At the DFT (r2SCAN) level, NiWO4 (P2/c) (no spin) shows a unit cell dimension a of 4.515 angstrom, a unit-cell edge length b of 5.586 angstrom, a lattice constant c of 4.898 angstrom, a density ρ of 8.241 g/cc and a nearest-neighbor distance averaged over all atoms of 1.887 angstrom. Experiment gives NiWO4 (P2/c) a = 4.599, b = 5.664, c = 4.91 Å (powder X-ray diffraction, on the paper's own axes).
According to PBE+D3(BJ), MoReS<sub>3</sub>Se (#156) has an E<sub>f</sub> of -0.6 eV/atom.
At the DFT (PBE) level, PdPt2Se3 (Cmc21) (on the lattice of PdPt2Te3) shows a nearest-neighbor distance averaged over all atoms of 2.532 angstrom and an avg. NN distance at the Se site (6 neighbors) of 2.868 angstrom.
At the HSE06@PBE level, Mo2SSeTe2 (P3m1) shows a theoretical band-gap energy of 0.9 eV.
At the DFT (PBE) level, Be<sub>5</sub>Zn (#191) (in the unit cell of Be<sub>5</sub>Sc) shows a bulk modulus B<sub>0</sub> of 70 GPa.
At the DFT (PBEsol) level, a two-dimensional structure of PtSSe (ε<sub>biax</sub> = -1.5% in plane) shows an elastic strain energy of 5.705 meV/atom and a mean in-plane 2D stress (positive = tensile) of -1.605 N/m.
At the r2SCAN+D3(BJ) level, rhenium ditelluride (ReTe<sub>2</sub>) (#62) shows a unit cell dimension a of 5.995 angstrom, a unit-cell edge length b of 3.852 angstrom, a lattice constant c of 13.12 angstrom, a density ρ of 9.681 g/cc and a nearest-neighbor distance averaged over all atoms of 2.670 angstrom. Experiment gives ReTe2 (orthorhombic, Pbca) a density of 9.712 g/cm³ (X-ray density).
At the PET-OMat-S (machine-learned potential) level, ordered Hf<sub>0.5</sub>Zr<sub>0.5</sub>N (#187) shows an E<sub>f</sub> of -1.8 eV/atom.